Calculated properties

When tetragonal LaAg2In2 in I4/mmm is calculated with DFT (PBEsol), the E_f is -0.31 eV atom⁻¹.
When monoclinic BaSrAg4Al2 in C2/m ((2,2) superlattice) is calculated with DFT (PBEsol), the E_f is -0.21 eV atom⁻¹.
As measured, InSe (R3m) has a formation enthalpy of -118 kJ/mol (powder, 298 K, standard enthalpy from Barin's thermochemical tables). We ran DFT (PBEsol) on NaCl-type indium monoselenide and found that its E_f is -0.44 eV atom⁻¹.
When rhombohedral Cu5Sn in R32 is calculated with LAK (remark: doubtful: it includes the strain energy of another functional's geometry), the E_f is 0.09 eV atom⁻¹.
We ran rSCAN on tetragonal WBO4 in I-4 (remark: doubtful: it includes the strain energy of another functional's geometry) and found that its E_f is -2.06 eV atom⁻¹.
When orthorhombic V2Ni3Pd3 in Pmmn ((2,2) superlattice) is calculated with BEEF-vdW (remark: doubtful: it includes the strain energy of another functional's geometry), the E_f is -0.17 eV atom⁻¹.
We ran r2SCAN meta-GGA on tetragonal Mn2Mo2Fe in P4/m ((1,1) superlattice) (remark: doubtful: it includes the strain energy of another functional's geometry) and found that its E_f is 0.25 eV atom⁻¹.
We ran WC on cubic RhAl2 in Fm-3m and found that its E_f is -0.66 eV atom⁻¹.
We ran DFT (PBEsol) on tetragonal Sc2HfZrN4 in P4/mmm ((2,2) superlattice) and found that its E_f is -2.10 eV atom⁻¹.
When Zr2TeSe in Pmc21 is calculated with vdW-DF-cx (remark: doubtful: it includes the strain energy of another functional's geometry), the E_f is -1.09 eV atom⁻¹.
When cubic Ti6MoFe in Pm-3 is calculated with HSE06 hybrid DFT, the E_f is 0.35 eV atom⁻¹.
When SnPbMg2Se2Te2 in P3m1 (1 + 1 superlattice) is calculated with AM05 (remark: doubtful: it includes the strain energy of another functional's geometry), the E_f is -0.64 eV atom⁻¹.
When hexagonal NbRu3 in P63/mmc is calculated with HSE06 hybrid DFT (remark: doubtful: it includes the strain energy of another functional's geometry), the E_f is -0.19 eV atom⁻¹.
When monoclinic CsKCeI5Br in Cm ((2,2) superlattice) is calculated with r2SCAN meta-GGA, the E_f is -1.75 eV atom⁻¹.
When trigonal Li2TaNbO4 in P-3m1 ((2,2) superlattice) is calculated with RPA@r2SCAN, the E_f is -2.57 eV atom⁻¹.
We ran r2SCAN meta-GGA on monoclinic NbMoAs4 in P2/c ((2,2) superlattice) and found that its E_f is -0.44 eV atom⁻¹.
When tetragonal TaNbCo8Cu2 in P-4m2 ((2,2) superlattice) is calculated with r2SCAN meta-GGA, the E_f is -0.01 eV atom⁻¹.
Measurements on Mn2B (I4/mcm) find a formation enthalpy of -0.316 eV/atom (tetragonal, 298 K). We ran PET-OMat-S (machine-learned potential) on tetragonal Mn2B (dimanganese boride) in I4/mcm and found that its E_f is -0.43 eV atom⁻¹.
We ran revTPSS on tetragonal LaYMgAl in P4mm (remark: doubtful: it includes the strain energy of another functional's geometry) and found that its E_f is -0.26 eV atom⁻¹.
We ran DFT (PBEsol) on Hf2Zr2C3S in Cmm2 (2 + 2 superlattice) and found that its E_f is -1.11 eV atom⁻¹.
When LuGe in Cmcm is calculated with HSE06 hybrid DFT, the E_f is -0.88 eV atom⁻¹.
When orthorhombic HfZrTiAlN in Amm2 ((1,1) superlattice) is calculated with HSE06 hybrid DFT, the E_f is -1.04 eV atom⁻¹.
When monoclinic BaSb2 in P21/m is calculated with DFT (PBEsol), the E_f is -0.76 eV atom⁻¹.
We ran PET-OMat-S (machine-learned potential) on hexagonal HfZrN2 in P63/mmc and found that its E_f is -1.83 eV atom⁻¹.
When orthorhombic HgSnSe in Cmme is calculated with r2SCAN meta-GGA, the E_f is -0.26 eV atom⁻¹.
When TiPt4 in R-3m is calculated with HSE06 hybrid DFT, the E_f is -0.42 eV atom⁻¹.
We ran r2SCAN+D3(BJ) on monoclinic In2SeSH2 in Pm ((2,2) superlattice) and found that its E_f is -0.45 eV atom⁻¹.
We ran DFT (PBEsol) on tetragonal MgZnC in P4/nmm ((3,3) superlattice) and found that its E_f is 0.47 eV atom⁻¹.
When rhombohedral Sc2SbS in R-3m is calculated with HSE06 hybrid DFT, the E_f is -1.53 eV atom⁻¹.
When monoclinic Hf4Co2NiPt in Pm ((1,1) superlattice) is calculated with N12 (remark: doubtful: it includes the strain energy of another functional's geometry), the E_f is -0.62 eV atom⁻¹.
We ran r2SCAN meta-GGA on tetragonal CaYS2 in P4/mmm and found that its E_f is -2.37 eV atom⁻¹.
We ran DFT-LDA on orthorhombic YNiPtB2C in Cmme ((1,1) superlattice) (remark: doubtful: it includes the strain energy of another functional's geometry) and found that its E_f is -0.61 eV atom⁻¹.